Formula & Space group & System & Functional & V/N [Å3/atom] & measured \\
\hline
NaGaTe2 & I4/mcm & - & PBEsol & 27.7 & - \\
Li$_{2}$TlRhO$_{4}$ & P2/m, no. 10 & - & optB88-vdW & 11.0 & - \\
TaF4 & I4/mmm & - & HSE06+D3(BJ) & 13.4 & - \\
CsRbNa$_{2}$S$_{2}$ & P4mm, no. 99 & - & r2SCAN & 29.1 & - \\
CdNbCu$_{4}$ & F-43m, no. 216 & - & HSE06 & 14.0 & - \\
In$_{6}$Bi$_{3}$Pt & Cm, no. 8 & - & HSE06 & 28.8 & - \\
Rb$_{2}$CsKAg$_{4}$S$_{4}$ & C2/m, no. 12 & - & CHGNet 0.3.0 (machine-learned potential) & 28.9 & - \\
CsNa$_{2}$SbSeS$_{3}$ & Cm, no. 8 & - & r2SCAN & 30.9 & - \\
ordered Ge$_{0.75}$Si$_{0.25}$ & R3m, no. 160 & - & rMS-RPBEl & 22.4 & - \\
NaLi$_{3}$Sr$_{2}$Se$_{4}$ & Cm, no. 8 & - & PET-MAD-S 1.6 (machine-learned potential) & 24.4 & - \\
Sc2N & I41/amd & - & MACE-MPA-0 (machine-learned potential) & 15.8 & - \\
Li$_{2}$ZnCdIn$_{2}$Se$_{6}$ & P1, no. 1 & - & PBEsol & 25.5 & - \\
CaZn$_{3}$Al$_{4}$ & P4/mmm, no. 123 & - & HSEsol & 18.4 & - \\
Al2S3 & C2/m & -3% biaxial strain in the (001) plane & MACE-MPA-0+D3(BJ) (machine-learned potential) & 21.0 & - \\
ordered Mg$_{0.75}$Zn$_{0.25}$O & Cmmm, no. 65 & - & MS1 & 9.5 & - \\
Sr$_{2}$Cd$_{2}$SiGe & P4mm, no. 99 & - & r2SCAN & 26.1 & - \\
CdSiN$_{2}$ & I-42d, no. 122 & - & TPSS & 12.0 & - \\
stannite-type Cu$_{2}$ZnSiTe$_{4}$ & - & (100) biaxial strain, ε = +2.4% & HSE06 & 27.5 & - \\
LaZrCo$_{2}$Si$_{2}$ & P-3m1, no. 164 & (0001) biaxial strain, ε = -1% & PBEsol & 17.0 & - \\
ZnAsInS4 & Imma & - & PET-MAD-S 1.6+D3(BJ) (machine-learned potential) & 20.7 & - \\
SrCu2O3 & Cmmm & - & PBEsol & 13.0 & - \\
LiAg$_{2}$SbS$_{4}$ & I-4, no. 82 & -0.5% axial strain in the [110] direction & PBEsol & 22.5 & - \\
Ti$_{2}$Pt$_{2}$GeSi & P-4m2, no. 115 & - & PBEsol & 16.9 & - \\
β-TiCu$_{3}$ & - & - & SG4 & 12.5 & - \\
MgSiSb2 & Cm & - & BEEF-vdW & 31.4 & - \\
ordered Hg$_{0.2}$Zn$_{0.8}$Te & R3m, no. 160 & -1.5% axial strain in the [1-100] direction & Stillinger-Weber (force field) & 29.2 & - \\
ordered Sn$_{2}$Se$_{0.5}$S$_{2.5}$ & Pm, no. 6 & - & LDA & 22.1 & - \\
TlNbOBr$_{4}$ & C2, no. 5 & - & r2SCAN+rVV10 & 27.0 & - \\
TiAl$_{3}$Co$_{4}$ & Im-3m, no. 229 & - & HSE06 & 11.5 & - \\
BaSiN$_{2}$ & I-42d, no. 122 & (110) biaxial strain, ε = +2.4% & r2SCAN & 14.7 & unstrained BaSiN2 (Cmce): volume 15.09 Å³/atom (150 K, diffraction) \\
TaTiSi & P-62m, no. 189 & - & HSE06 & 15.5 & - \\
BaCaPdGa & R3m, no. 160 & - & PBEsol & 31.7 & - \\